Within PBEsol+SOC, TiVB$_{2}$ in Amm2 (at 10 GPa) is found to have a N(E) within ~0.2 eV of E$_{F}$ of 0.451 states/eV per atom.

Within DFT-PBEsol, ordered IrGa$_{0.5}$Al$_{0.5}$ in P4/mmm is found to have a formation energy of -0.65 eV atom⁻¹.

Within r2SCAN+D3(BJ), chalcopyrite ZnGeN$_{2}$ is found to have a calculated minimum vertical band gap of 2.083 eV. Experimentally, ZnGeN2 (Pna21) has a band gap of 3.2 eV.

Within HSEsol, IrRu in P4/nmm is found to have a calculated energy band gap of 0.00 eV.

Within DFT-r2SCAN, TiF3 in Pm-3m is found to have a min. optical phonon freq. at Γ (imag. as negative) of 194.3 1/cm.

Within r2SCAN+rVV10+SOC, Ga$_{3}$N$_{2}$As in P3m1 (-2% biaxial strain in the (10-10) plane) is found to have a N(E) within ~0.4 eV of E$_{F}$ of 0.073 states/eV per atom, an energy difference ΔE with respect to the unstrained lattice of 9.657 meV per atom and a mean in-plane stress (negative in compression) of -5.494 GPa.

Within DFT-r2SCAN, ZnCdSSe in Pmc21 is found to have a density of 5.006 g/cm³, an average nearest-neighbor distance of 2.418 angstrom, an a-axis length of 4.072 angstrom, a b-axis lattice constant of 7.093 angstrom, a lattice parameter c of 6.634 angstrom and an avg. distance from Zn to its 4 NNs of 2.403 angstrom.

Within HISS+SOC, BaSbO$_{3}$ in R-3 (-1.5% biaxial strain in the (11-20) plane) is found to have a calculated minimum vertical band gap of 3.414 eV, an energy difference ΔE with respect to the unstrained lattice of 4.792 meV per atom and a mean in-plane stress (negative in compression) of -3.624 GPa. Experiment gives unstrained BaSbO3 (breathing-distorted cubic perovskite, Fm-3m) a smallest direct gap of 2.54 eV (powder, 300 K, diffuse reflectance spectroscopy).